Computed values

In the lab, HfB2 (P6/mmm) shows a = 3.14, c = 3.47 Å (C32). AlB2-type HfB<sub>2</sub> was studied in HSE06+D3, where its lattice constant a equals 3.105 Å and its lattice constant c equals 3.437 Å.
In experiments on CsPb2Br5 (I4/mcm), a = 8.48, c = 15.25 Å (body-centered tetragonal, 300 K). Within PBE+D3, tetragonal CsPb2Br5 (I4/mcm) is found to have a lattice constant a of 8.476 Å and a lattice constant c of 15.157 Å.
Measurements on LaAlO3 (R-3c) find a = 3.792 Å (pseudocubic, 298 K, pseudocubic cell). rhombohedral LaAlO3 (R-3c) was studied in r²SCAN, where its lattice constant a equals 5.366 Å and its lattice constant c equals 13.105 Å.
Measurements on RbBi2 (Fd-3m) find a = 9.601 Å (C15 Cu2Mg type). RbBi2 (Fd-3m) was studied in PBE+D3, where its lattice constant a equals 9.545 Å.
When HoB2 (P6/mmm) is measured, a = 3.281 Å (AlB2 type). Within HSEsol, AlB2-type HoB<sub>2</sub> is found to have a lattice constant a of 3.257 Å and a lattice constant c of 3.789 Å.
Measurements on MnS (F-43m) find a = 5.611 Å (sphalerite, 298 K, X-ray diffraction). Within revPBE, β-MnS (F-43m) is found to have a lattice constant a of 5.553 Å.
In experiments on RuAs2 (Pnnm), a = 5.41, b = 6.17 Å (on the paper's own axes). marcasite-type RuAs2 (Pnnm) was studied in optB86b-vdW, where its lattice constant a equals 5.458 Å, its lattice constant b equals 6.209 Å and its lattice constant c equals 2.992 Å.
Experimentally, Rb2Cu2TiS4 (P42/mcm) has a = 5.605, c = 13.154 Å (153 K, X-ray diffraction). Within HSE06+D3, Rb2Cu2TiS4 (P42/mcm) is found to have a lattice constant a of 5.516 Å and a lattice constant c of 12.884 Å.
In the lab, Ti3Au (Pm-3n) shows a = 5.089 Å (A15). beta-Ti<sub>3</sub>Au was studied in B3LYP, where its lattice constant a equals 5.131 Å.
Measurements on OsTe2 (Pa-3) find a = 6.38 Å (C2 (pyrite type), diffraction). Within r2SCAN+D4, pyrite-type OsTe<sub>2</sub> is found to have a lattice constant a of 6.421 Å.
In experiments on Dy2O3 (Ia-3), a = 10.65 Å (D5_3 (bixbyite type), diffraction). bixbyite Dy<sub>2</sub>O<sub>3</sub> was studied in revPBE, where its lattice constant a equals 10.738 Å.
Experimentally, AgAlS2 (I-42d) has a = 5.69 Å (chalcopyrite, X-ray diffraction). Within optB88-vdW, chalcopyrite AgAlS2 (I-42d) is found to have a lattice constant a of 5.749 Å and a lattice constant c of 10.407 Å.
Measurements on EuVO4 (I41/amd) find a = 7.236, c = 6.366 Å (powder XRD at ambient conditions). EuVO4 (I41/amd) was studied in rVV10, where its lattice constant a equals 7.317 Å and its lattice constant c equals 6.453 Å.
In experiments on Tl2Cu2SnS4 (Ibam), a = 5.379, b = 11.268, c = 13.413 Å (175 K, diffraction, on the paper's own axes). Tl2Cu2SnS4 (Ibam) was studied in revPBE+D3 (remark: D3 may have made this false), where its lattice constant a equals 5.325 Å, its lattice constant b equals 11.578 Å and its lattice constant c equals 13.859 Å.
In the lab, LiOH (P4/nmm) shows a = 3.557, c = 4.349 Å (tetragonal). Within HSE, LiOH (P4/nmm) is found to have a lattice constant a of 3.525 Å and a lattice constant c of 4.564 Å.
In experiments on CuSiO3·H2O (R-3), a = 14.61, c = 7.8 Å (dioptase (phenacite type)). Within r2SCAN+D4, CuSiO3·H2O (R-3) is found to have a lattice constant a of 14.538 Å and a lattice constant c of 7.733 Å.
When Ni2NbGa (Fm-3m) is measured, a = 5.956 Å (experimental value quoted from Waki et al.). Heusler Ni<sub>2</sub>NbGa (Fm-3m) was studied in rVV10, where its lattice constant a equals 6.023 Å.
As measured, Zr5Si3 (P63/mcm) has a = 7.885 Å (hexagonal). D88 Zr<sub>5</sub>Si<sub>3</sub> was studied in vdW-DF2, where its lattice constant a equals 8.116 Å and its lattice constant c equals 5.696 Å.
When Cs2TeI6 (Fm-3m) is measured, a = 11.709 Å (300 K, time-of-flight neutron powder diffraction). vacancy-ordered double perovskite Cs<sub>2</sub>TeI<sub>6</sub> was studied in revPBE, where its lattice constant a equals 12.685 Å.
Measurements on CrC6O6 (Pnma) find a = 11.769, b = 11.092, c = 6.332 Å (diffraction, on the paper's own axes). Within BLYP, CrC<sub>6</sub>O<sub>6</sub> (Pnma) (remark: it relaxed far from the starting structure) is found to have a lattice constant a of 18.226 Å, a lattice constant b of 15.785 Å and a lattice constant c of 9.499 Å.
Measurements on FeB (Pnma) find a = 5.501, b = 2.948, c = 4.06 Å (powder X-ray diffraction, on the paper's own axes). β-FeB (Pnma) was studied in RPBE, where its lattice constant a equals 5.461 Å, its lattice constant b equals 2.958 Å and its lattice constant c equals 4.019 Å.
In experiments on Na2Mg(CO3)2 (R-3), a = 4.942, c = 16.406 Å (eitelite). eitelite Na<sub>2</sub>Mg(CO<sub>3</sub>)<sub>2</sub> was studied in GGA-PBEsol, where its lattice constant a equals 4.946 Å and its lattice constant c equals 16.300 Å.
Experiment gives GdAg2 (I4/mmm) a = 3.728, c = 9.296 Å (MoSi2 type, X-ray diffraction). GdAg<sub>2</sub> (I4/mmm) was studied in PBE+D3, where its lattice constant a equals 3.701 Å and its lattice constant c equals 9.281 Å.
Ba<sub>2</sub>B<sub>6</sub>O<sub>9</sub>(OH)<sub>4</sub> (P2<sub>1</sub>) was studied in HSE, where its lattice constant a equals 6.876 Å, its lattice constant b equals 8.718 Å, its lattice constant c equals 8.519 Å and its cell angle β equals 100.95 degrees.